Calculations on cubic SrZrO3 with DFT-PBE (remark: without LO-TO splitting) yield an ω_max(Γ) of 531 cm⁻¹.
Calculations on Y2CoTiO6 (yttrium cobalt titanium oxide) (Fm-3m, No. 225) with DFT (r2SCAN) yield a DOS at the Fermi level of 0.235 states/eV per atom, a spin polarisation in the vicinity of the Fermi level of 84.60 % and a largest atomic spin magnetic moment of 0.804 μB.
Calculations on In3NPAs (Cm, No. 8) (+1.6% uniaxial strain along [001]) with TPSS yield a strain energy of 0.813 meV atom⁻¹ and a uniaxial stress (+ tensile, − compressive) of 0.819 GPa.
Calculations on NaFe2O3 (P-3m1) with DFT-PBEsol (remark: not the ground state) yield a net magnetization of 1.50 μB/atom.
With DFT-PBEsol, we obtain for ordered Sn0.25Ge0.25Si0.5O2 (C2, No. 5) (+1.6% uniaxial strain along [100]) a hole effective mass m_h* harmonically averaged over directions of 3.391 m₀, a strain energy of 0.135 meV atom⁻¹ and a uniaxial stress (+ tensile, − compressive) of 0.453 GPa.
With DFT-PBE, we obtain for WCo7 intermetallic (Pmm2, No. 25) a volume per atom of 11.4 Å³/atom.
With DFT-PBE, we obtain for NbAlN2 (niobium aluminum nitride) (P-6, No. 174) a computed band gap of 0.00 eV.
Calculations on hexagonal Laves phase HfFe2 (on the lattice of TiFe2) with DFT (LDA) yield a computed band gap of 0.00 eV.
Calculations on ordered InGa0.5Al0.5O3 (R3, No. 146) with SevenNet-0+D3(BJ) (machine-learned potential) yield a ΔH_f of -2.07 eV per atom.
Calculations on VNbO4 (Imm2) with DFT-PBEsol yield a net magnetization of 0.33 μB/atom.
Calculations on GeO (Cmc2_1, No. 36) (at 1 GPa) with DFT (LDA) yield a CBM effective mass of 0.33 m₀.
With PBE+D3(BJ), we obtain for Bi4Sb2Te9 (C2/m, No. 12) (-3% uniaxial strain along [010]) a longest center-to-vertex distance in the Te coordination polyhedron of 3.231 Å and a strain averaged over the two transverse directions of 0.990 %.
With DFT (r2SCAN), we obtain for TaSnSe4 (P2/m) (+1.5% uniaxial strain along [001]) a DOS at the Fermi level of 0.472 states/eV per atom.
With MACE-MPA-0 (machine-learned potential), we obtain for K2NaCl3 (potassium sodium chloride) (P-3m1, No. 164) (-1.5% biaxial strain in the (0001) plane) a volume per atom of 28.8 Å³/atom.
Calculations on Gd2CF2 (P-3m1, No. 164) with PBEsol+U yield a net magnetization of 2.80 μB/atom.
Calculations on MgOsO3 (magnesium osmium oxide) (R-3, No. 148) with SevenNet-l3i5 (machine-learned potential) (remark: doubtful: it relaxed to a cell whose proportions differ from the given one's by over 8%; without LO-TO splitting) yield an ω_max(Γ) of 636 cm⁻¹.
With DFT-PBEsol, we obtain for ordered SrHf0.5Ti0.5O3 (I4/m, No. 87) (remark: doubtful) a hole effective mass m_h* harmonically averaged over directions of 1.877 m₀.
With WC, we obtain for BaCuSF (P4/nmm, No. 129) (on the lattice of BaCuSeF) (remark: without LO-TO splitting) an ω_max(Γ) of 280 cm⁻¹.
With DFT-PBE, we obtain for VCuO4 (Imma) (+1% uniaxial strain along [001]) a strain energy of -0.084 meV atom⁻¹ and a uniaxial stress (+ tensile, − compressive) of 0.242 GPa.
With DFT-PBEsol, we obtain for AgAlTe2 (silver aluminum telluride) (Pm, No. 6) a minimum first-shell distance around Te of 2.725 Å and a longest center-to-vertex distance in the Te coordination polyhedron of 2.834 Å.
Calculations on ordered W0.25Mo0.75SSe (Cm, No. 8) (+4.5% uniaxial strain along [001]) with PBE+D3(BJ) yield a hole effective mass m_h* harmonically averaged over directions of 0.716 m₀, a strain energy of 20.84 meV atom⁻¹ and a uniaxial stress (+ tensile, − compressive) of 7.721 GPa.
With DFT-PBEsol, we obtain for RuNiGe2 (ruthenium nickel germanide) (P4/mmm, No. 123) a lattice parameter a of 3.009 Å, a lattice constant c of 5.734 Å, a ρ of 9.758 g cm⁻³, an average nearest-neighbour interatomic distance of 2.548 Å, a minimum first-shell distance around Ge of 2.531 Å and a longest center-to-vertex distance in the Ge coordination polyhedron of 3.009 Å.
Calculations on rock-salt CaSe with PBE+D3 yield a computed band gap of 2.22 eV. Experimentally, it has a band gap of 3.85 eV (NaCl type, single crystal, 2 K, indirect, X conduction band to Γ valence band).
With DFT-PBE, we obtain for Pd5InAs (P4/mmm) (+2% biaxial strain in the (001) plane) a volume per atom of 16.9 Å³/atom.
With DFT (r2SCAN), we obtain for ordered BaZr0.5Ti0.5O3 (Fm-3m, No. 225) a computed band gap of 2.83 eV. In experiments on BaZr0.5Ti0.5O3 (alloy, Pm-3m), the band gap is 3.3 eV (diffuse reflectance).
Calculations on GeSi2O6 (C2, No. 5) (+2.4% uniaxial strain along [100]) with PET-OMat-S (machine-learned potential) yield a volume per atom of 13.9 Å³/atom.
Calculations on Lu3Mn3Ga2Si (lutetium manganese gallium silicide) (P-6, No. 174) (-3% biaxial strain in the (0001) plane) with DFT-PBEsol yield a net magnetization of 0.82 μB/atom.
Calculations on elpasolite Cs2LiLaCl6 with rSCAN yield a computed minimum direct band gap of 5.147 eV.
Calculations on Li2AsPS6 (Cm, No. 8) (+2% biaxial strain in the (100) plane) with DFT (r2SCAN) yield a lattice parameter a of 11.40 Å, a lattice constant b of 7.180 Å, a lattice constant c of 6.752 Å, a ρ of 2.331 g cm⁻³, an average nearest-neighbour interatomic distance of 2.165 Å and a minimum first-shell distance around As of 2.101 Å.
Calculations on cuprite Cu2O with revPBE (remark: without LO-TO splitting) yield an ω_max(Γ) of 591 cm⁻¹. Measurements on Cu2O (Pn-3m) find a highest zone-centre phonon of 79 meV (Γ4- (Γ15-) mode).
Calculations on LuTaO4 (lutetium tantalum oxide) (Cmmm, No. 65) with DFT-PBE yield a bulk modulus B_0 of 185 GPa.
Calculations on V3NiSi4 (vanadium nickel silicide) (R3, No. 146) with PET-OMat-S (machine-learned potential) yield an elastic stiffness coefficient c44 of 80.04 GPa.